Calculations on Bi₂O₂Te (space group I4/mmm) with DFT (PBE) yield a DOS within ~0.2 eV of EF of 0.038 states/eV per atom.

Calculations on tetragonal LaOBiS₂ (+1.5% [110] uniaxial strain) with PET-MAD-S 1.6+D3(BJ) (machine-learned potential) yield a lowest zone-centre optic mode frequency (negative when imaginary) of -50.16 1/cm.

With vdW-DF-cx, we obtain for Rb₂Au₂Hf₂PN₃ (space group Fmm2) a formation energy per atom of -0.64 eV/atom.

Calculations on Mn₃Ni₃SbP₂ (space group P-6) (fixed Mn₃Ni₃AsP₂ cell) with DFT (PBEsol) yield a net magnetization of 0.74 μB/atom.

With DFT (PBEsol), we obtain for Ba2InVO6 (space group P4/mmm) a volume of 13.4 Å^3/atom.

Calculations on ScBiFe₂O₆ (space group R3) with CHGNet 0.3.0 (machine-learned potential) yield a volume of 12.1 Å^3/atom.

With r²SCAN+rVV10, we obtain for Sr₂IrNiO₆ (space group I4/m) a net magnetization of 0.50 μB/atom.

With DFT (PBEsol), we obtain for Co₂PdNi (space group Cmmm) a volume of 11.6 Å^3/atom.

With DFT (PBE), we obtain for CoZnO₂ (space group P3m1) (-0.75% (0001) biaxial strain) (remark: not the ground state) a (0001) out-of-plane strain of 0.716 %.

Calculations on GeTiO₄ (space group P-42₁m) with DFT (PBEsol) yield a volume of 9.9 Å^3/atom.

Calculations on CsCl-type MnPt with DFT-LDA (remark: not the ground state; doubtful) yield a DOS within ~0.2 eV of EF of 0.778 states/eV per atom, an average electron speed at the Fermi level of 3.954 10⁵ m/s and a spin polarisation in the vicinity of the Fermi level of -50.99 %.

Calculations on AlBSb₂ (space group Amm2) with r²SCAN+rVV10 (remark: doubtful: it includes the strain energy of another functional's geometry) yield a formation energy per atom of 0.71 eV/atom.

With rev-vdW-DF2, we obtain for CuAgCl2 (space group P4/mmm) a volume of 19.0 Å^3/atom.

Calculations on BaTiO3 (space group Pm-3m) (on the lattice of BaTaO3) with BLYP yield a K0 of 107 GPa. Experimentally, unstrained BaTiO3 (cubic perovskite, Pm-3m) has a bulk modulus of 200 GPa.

With bond-order (force field), we obtain for ordered CdSe₀.₇₅Te₀.₂₅ (space group P3m1) (uniaxial ε_[0001] = +3%, ε⊥ = 0) a lowest zone-centre optic mode frequency (negative when imaginary) of 37.33 1/cm.

With DFT (PBEsol), we obtain for Be₂ScN₂Cl (space group P-6m2) a theoretical energy gap of 0.16 eV.

With DFT (PBEsol), we obtain for ordered AlSb₀.₅As₀.₅ (space group Ima2) a formation energy per atom of -0.24 eV/atom.

Calculations on Mg2Cd3Zn3O8 (space group P3m1) (+2.4% biaxial strain in the (11-20) plane) with HSE06@PBE yield a theoretical energy gap of 1.60 eV.

Calculations on C49 TiSi2 (space group Cmcm) (-1% uniaxial strain along [010]) with DFT (PBE) yield an a of 3.558 Å, a length of lattice vector b of 13.44 Å, a lattice parameter c of 3.586 Å, a ρ of 4.028 g/cm^3, an average nearest-neighbor distance of 2.508 Å and a shortest Ti–X distance (X in the first shell) of 2.591 Å. Experimentally, TiSi2 (Cmcm) has a = 3.55, b = 13.49, c = 3.55 Å (film, X-ray diffraction, on the paper's own axes). Experimentally, unstrained TiSi2 (C49, Cmcm) has a density of 3.9 g/cm³.

With PBEsol+D3(BJ), we obtain for InAl2Sb2As (space group P3m1) (remark: doubtful: the gap is so narrow that the bands may be inverted) a hole effective mass mh* harmonically averaged over directions of 0.086 m_0.

Calculations on SrSiN2 (space group P-6m2) with rev-vdW-DF2 yield a ρ of 2.838 g/cm^3, an average nearest-neighbor distance of 2.127 Å, an a of 3.683 Å, a lattice parameter c of 7.157 Å and an average distance from the Sr site to its 3 nearest neighbors of 2.127 Å.

With r²SCAN+D3(BJ), we obtain for SrO (space group P4/nmm) a conduction-band effective mass of 0.42 m_0. In the lab, SrO (Fm-3m) shows an electron mass of 0.77 m_e (polaron, Hall mobility).

With DFT (PBEsol), we obtain for In2AlAs2Sb (space group Imm2) (+2.4% biaxial strain in the (010) plane) an a of 4.403 Å, a length of lattice vector b of 4.263 Å, a lattice parameter c of 18.71 Å, a ρ of 4.995 g/cm^3, an average nearest-neighbor distance of 2.627 Å and a shortest Sb–X distance (X in the first shell) of 2.660 Å.

Calculations on TiW₃Co₈ (space group P-4m2) with DFT (PBE) yield a DOS within ~0.4 eV of EF of 1.541 states/eV per atom, a spin polarisation in the vicinity of the Fermi level of -9.62 % and a highest spin magnetic moment among all atomic sites of 0.345 Bohr magnetons.